DFT results

crystal, symmetry, system, theory, theoretical bandgap [eV], measured
Ag₂ZnSiO₄, #7, +3% (001) biaxial strain, PBEsol, 0.54, -
HfZrTi₂S₈, #156, -1% [11-20] uniaxial strain, rev-vdW-DF2, 0.24, -
vacancy-ordered double perovskite rubidium hexabromotellurate(IV), #225, -, HSE06, 2.70, optical gap 2.19 eV (optical)
chalcopyrite ZnSnAs2, I-42d, -, vdW-DF2, 0.00, band gap 0.7 eV
Hf₄Al₃, #191, -, PBEsol, 0.00, -
Y₃Ru₂Pt, #123, -, HSE06, 0.00, -
SrYZn, #139, -, HSE06, 0.00, -
TiOs₂Sn, #225, -, HISS, 1.02, -